Calculated properties

Formula	Symmetry	System	Functional	Remark	Result	measured
SrPd2Al5	Immm	(001) facet	r2SCAN meta-GGA	-	surface formation energy 1.29 J m⁻²	-
Zn3In2Te6	R3	-	r2SCAN+rVV10	-	density 5.71 g/cm3; energy relative to the most stable decomposition products 19 meV/atom; cohesive energy 2.78 eV per atom	-
monoclinic Cu2GeS3	Cc	(010) surface	HSE06, as a correction to r2SCAN+rVV10	a learned potential puts a cut that couldn't be used 0.08 J/m² lower	IP (HSE06, most stable facet) 5.76 eV; electron affinity (EA) from the HSE06 hybrid functional 4.25 eV	-
Ta3Al3C	Fd-3m	-	r2SCAN meta-GGA	-	shear modulus of elasticity 124 GPa; elastic modulus 309 GPa	-
VRe2O9	Cmc21	-	r2SCAN+rVV10	-	cell volume per atom 14.8 Å3/atom	volume 15.43 Å³/atom (293 K, diffraction)
ScNi3Pt4	I4/mmm	-	r2SCAN meta-GGA	-	B_0 207 GPa	-
AgZn2GaS4	I-42m	(101) surface	r2SCAN meta-GGA	-	surface formation energy 0.56 J m⁻²	-
Cu2CdSnTe4	I-42m	-	HSE06 with spin-orbit coupling	-	difference between the direct and fundamental band gaps (HSE06+SOC) 0.00 eV; HSE06 energy gap without minus with spin-orbit interaction 0.24 eV	-
SrPdGa2	Cmcm	-	r2SCAN meta-GGA	-	ΔH_f -0.67 eV per atom	-
Cu3Ga3Te4Se2	C2	-	HSE06 hybrid DFT	-	theoretical band gap 1.26 eV	-
Sr2Nb5O9	P4/mmm	(001) facet	r2SCAN meta-GGA	on the Sr side of (001), nearest to Sr	r2SCAN E_act for surface dissociation of H2 (gas-phase initial state) 0.107 eV; H2 dissociation TS energy (r2SCAN) 0.11 eV	-
Cr2ZrO8	P-3m1	-	r2SCAN+rVV10	-	density 3.57 g/cm3; energy relative to the most stable decomposition products -14 meV/atom; cohesive energy 5.59 eV per atom	-
Sc17IrMo3O36	P1	-	r2SCAN meta-GGA	-	magnetization M 0.04 μB per atom	-
K8Pb3SnCl16	C2/m	-	DD-r2SCANH with spin-orbit coupling	-	theoretical band gap 4.85 eV	-
elpasolite-type (NH4)2NaInF6	-	-	r2SCAN meta-GGA	-	density 3.04 g/cm3; energy relative to the most stable decomposition products 7 meV/atom; cohesive energy 3.65 eV per atom	-
Ba4ZnSn11O16	Pm	(100) surface	r2SCAN meta-GGA	-	surface formation energy 0.35 J m⁻²	-
Sr3AlAs3	Cmce	-	DFT (PBEsol)	-	density 4.36 g/cm3; energy relative to the most stable decomposition products -38 meV/atom	Sr3AlAs3 (orthorhombic): density 4.29 g/cm³ (200 K, from X-ray cell)
MoSb2	C2/m	(20-1) facet	r2SCAN meta-GGA	-	surface formation energy 0.39 J m⁻²	-
GdFe4B	P6/mmm	(10-12) surface	r2SCAN meta-GGA	-	WF 4.04 eV	-
FeVTe3	P21/m	-	r2SCAN+rVV10	-	interlayer slip barrier per unit area 4.64 meV/Å^2; sliding barrier ΔE_slide (larger value if there are two inequivalent gaps) 4.64 meV/Å^2	-
FeCu2Al4	I4/mmm	(100) facet	r2SCAN meta-GGA	-	r²SCAN adsorption energy of H2O -0.62 eV; r²SCAN adsorption energy of NH3 -1.01 eV; H2O adsorption energy minus NH3 adsorption energy with the r2SCAN meta-GGA functional 0.396 eV	-
Ag2ZnSnSeS3	Cm	neutral selenium vacancy (VSe), Se-rich regime	r2SCAN+rVV10	-	formation energy E_f 1.46 eV	-
Nd (neodymium)	P-3m1	spin-unpolarized	r2SCAN meta-GGA	-	cell volume per atom 36.1 Å3/atom	Nd (P63/mmc): volume 34.18 Å³/atom (diffraction)
Ti3Pd5	P4/mmm	(112) surface	DFT (PBEsol)	-	WF 4.12 eV	-
LaEu4O5	I4/mmm	-	r2SCAN meta-GGA	-	B_0 112 GPa	-
Sr8Cr7O28(SO4)	P1	-	r2SCAN meta-GGA	-	magnetization M 0.00 μB per atom	-
Ni3O4	Cmmm	-	r2SCAN meta-GGA	-	magnetization M 0.00 μB per atom	-
InAlO3	P6_3/mmc	-	derived from HSE06, and from the study of doping limits (r2SCAN, against HSE06's band edges)	-	doping-limit window width 3.99 eV	-
Sc6Cu2O	P2_1/c	(10-1) facet	r2SCAN meta-GGA	-	WF 2.72 eV	-
KCuSc2Se4	Cmcm	(011) surface	r2SCAN+rVV10	-	surface formation energy 0.61 J m⁻²	-
Sr5SnNb36O96	Pm	-	r2SCAN meta-GGA	-	cell volume per atom 13.1 Å3/atom	-
MnNi4Zn3	R-3m	(01-18) facet	r2SCAN meta-GGA	on (01−18), S next to Mn and Ni, H to Mn	E_a(H2S* dissociation, r2SCAN) 0.02 eV; H2S dissociation TS energy (r2SCAN) -0.486 eV	-